{"compound": "trigonal ZnSiCS", "space_group": "P3m1", "method": "GGA-PBEsol", "remark": "without LO-TO splitting", "top zone-centre optical mode [cm-1]": 685}
{"compound": "HfZr2Ti2N5", "space_group": "I4/mmm", "method": "GGA-PBE", "volume [Å³/atom]": 11.2}
{"compound": "GeS (germanium monosulfide)", "system": "2D sheet, biaxially strained in plane by +0.5%", "method": "CHGNet 0.3.0 (machine-learned potential)", "remark": "without LO-TO splitting", "top zone-centre optical mode [cm-1]": 224}
{"compound": "C15 ZrMo2", "space_group": "Fd-3m", "method": "EAM (force field)", "softest optical mode frequency at q = 0 (negative if unstable) [cm-1]": 124.5}
{"compound": "trigonal NaSbTe2", "space_group": "P3m1", "measured": "NaSbTe2 (alloy, Fm-3m): band gap 0.47 eV", "method": "GW (G₀W₀@PBE)", "calculated bandgap energy [eV]": 0.62}
{"compound": "orthorhombic Li3VO4 (lithium orthovanadate)", "space_group": "Pmn21", "measured": "optical gap 3.87 eV (single crystal, UV-visible transmission edge)", "method": "GLLB-SC", "calculated minimum vertical band gap [eV]": 6.076}
{"compound": "orthorhombic GeSi2O6", "space_group": "C222", "method": "GLLB-SC", "electron effective mass [m_e]": 0.60}
{"compound": "NiBr2 (nickel bromide)", "system": "2D sheet, with the lattice vectors of NiCl2", "method": "PW91+U", "electron affinity χ [eV]": 4.28}
{"compound": "tetragonal Cs2AuTlI6", "space_group": "P4/mmm", "system": "at 4 GPa", "method": "r2SCAN meta-GGA", "volume change [%]": -13.71}
{"compound": "tetragonal SnGeSi14", "space_group": "P-42m", "system": "biaxially strained by +0.8% in the (001) plane", "method": "PET-OMat-S (machine-learned potential)", "E_strained − E_unstrained [meV per atom]": 1.235, "average in-plane stress (tensile positive) [GPa]": 1.145}
{"compound": "Pt2Al3", "space_group": "P-3m1", "method": "GGA-PBEsol", "D(E) averaged from about 0.2 eV below to about 0.2 eV above E_F [states/eV per atom]": 0.178}
{"compound": "trigonal InGaN2", "space_group": "P3m1", "measured": "In0.5Ga0.5N (alloy, wurtzite, P63mc): band gap 1.75 eV (film, 295 K, optical absorption)", "method": "GGA-PBEsol", "calculated minimum vertical band gap [eV]": 0.308}